formula; symmetry; system; method; cell volume per atom [A^3/atom]; experiment
YAuAgMg; F-43m; -; hybrid DFT (HSE06); 20.9; -
Ni3PdC; Pm-3m; -; DFT (LDA); 10.3; -
LaFeGe3; I4mm; -; SevenNet-0 (machine-learned potential); 19.1; volume = 19.01 Å³/atom (295 K, diffraction)
FeSi2; Fm-3m; (001) plane strained biaxially by +2.4%; hybrid DFT (HSE06); 12.7; unstrained FeSi2 (P4/mmm): volume = 12.47 Å³/atom (diffraction)
Cd3HgZn2Te6; P3m1; under 0.5 GPa; hybrid DFT (HSE06); 32.8; -
MnPdNi2; P4/mmm; -; PET-OMat-S (machine-learned potential); 12.6; -
In2GaP2Sb; Cm; -; PET-OMat-S (machine-learned potential); 27.4; -
KAuSi2; P4/mmm; -; DFT (PBEsol); 40.8; -
RbKAu2SeS; Amm2; (001) plane strained biaxially by +0.5%; PET-MAD-S 1.6 (machine-learned potential); 30.8; -
ordered InP0.2Sb0.8; R3m; (0001) plane strained biaxially by -1.5%; DFT (r2SCAN); 32.6; -
ZrZnSn; P63/mmc; -; AM05; 19.1; -
MgCdZnTe3; R3m; -; HSEsol; 31.6; -
Sb4Te4SeS; P2/m; -; DFT (LDA); 28.6; -
Ca2Ge3O8; C2/m; -; rigid-ion Morse (force field); 11.8; -
Sc3PtNi2; P4/mmm; -; rev-vdW-DF2; 16.3; -
Ge2Si3; P63/mmc; -; DFT (PBEsol); 17.8; -